Computed values

| Crystal | Symmetry | Case | experiment | Method | Remark | Result |
|---|---|---|---|---|---|---|
| FeSi-type PtAl | - | - | - | WC | - | average DOS within approximately ±0.2 eV of the Fermi level 0.209 states/eV per atom |
| Ga1 O6 Sb1 Sr2 | I4/m | - | - | r2SCAN | - | calculated minimum direct band gap 2.248 eV |
| N1 Zr4 | Pm-3m | - | - | PET-OMAD-S (machine-learned potential) | - | longitudinal sound speed in the polycrystalline material 5.371 km/s; polycrystalline shear wave velocity 2.705 km/s; elastic Debye temperature θ_D 342.2 K |
| brownmillerite Sr2In2O5 | Ima2 | +2.4% biaxial strain in the (100) plane, other dimensions held | - | PBEsol | without LO-TO splitting | highest-frequency Γ mode without LO–TO splitting 609 1/cm |
| Li2 S3 Sn1 | Imm2 | - | - | PBEsol | - | direction-averaged hole mass m_h (harmonic mean) 1.274 m0; isotropic shear modulus μ (Hill approximation) 12.94 GPa; VRH-averaged elastic modulus E 34.46 GPa; ν_H 0.332; longitudinal sound speed in the polycrystalline material 4.195 km/s |
| V8Rh | I4/mmm | - | - | r2SCAN | - | minimum optical phonon frequency ω_min at the Γ point (imaginary modes negative) 146.0 1/cm |
| ordered Hf1.5Ti0.5Rh | P4mm | - | - | PET-OMAD-S (machine-learned potential) | - | minimum optical phonon frequency ω_min at the Γ point (imaginary modes negative) 63.95 1/cm |
| BaNi2Cd | R-3m | - | - | r2SCAN+rVV10 | - | calculated E_g 0.00 eV |
| KRbSr2Bi2 | P4mm | - | - | r2SCAN | - | highest zone-center phonon frequency of the computed cell 146.3 1/cm; excess enthalpy over a mechanical mixture of P4/nmm RbSrBi and P4/nmm KSrBi 1.213 meV atom⁻¹ |
| Al3 Cu1 Ga1 In1 S8 | R3m | - | - | PBEsol | - | minimum optical phonon frequency ω_min at the Γ point (imaginary modes negative) 93.83 1/cm |
| Ta3Mo3Sb2 | R32 | - | - | PET-OMat-S (machine-learned potential) | - | elastic modulus C44 100.4 GPa; ν_H 0.288; longitudinal sound speed in the polycrystalline material 5.024 km/s; polycrystalline shear wave velocity 2.743 km/s; elastic Debye temperature θ_D 349.9 K |
| V2CGe MAX phase | - | under +1.12% shear between [1-100] and [11-20] | - | WC | - | average DOS within approximately ±0.2 eV of the Fermi level 0.645 states/eV per atom |
| Hg1 Nb1 Rh2 | I4/mmm | - | - | HSE12 | without LO-TO splitting | highest-frequency Γ mode without LO–TO splitting 196 1/cm |
| Ge1 Hf1 O8 Zr2 | P2/m | - | - | HSE06 | - | density ρ 6.582 g/cm^3; mean distance to the closest neighbouring atom 1.997 Å; unit-cell parameter a 4.727 Å; lattice constant b 3.163 Å; c lattice constant 9.478 Å; β (conventional cell) 91.08 deg |
| L12 FePt3 | Pm-3m | -0.8% biaxial strain in the (001) plane | unstrained FePt3 (Pm-3m): volume = 14.42 Å³/atom (diffraction) | PBEsol | not the ground state | cell volume per atom 14.3 Å3/atom |
| In3GaSbAs3 | Amm2 | - | - | PET-OMat-S (machine-learned potential) | - | isotropic shear modulus μ (Hill approximation) 25.67 GPa; VRH-averaged elastic modulus E 65.18 GPa; ν_H 0.270; Vickers hardness (empirical model) 3.876 GPa; longitudinal sound speed in the polycrystalline material 3.915 km/s; polycrystalline shear wave velocity 2.199 km/s |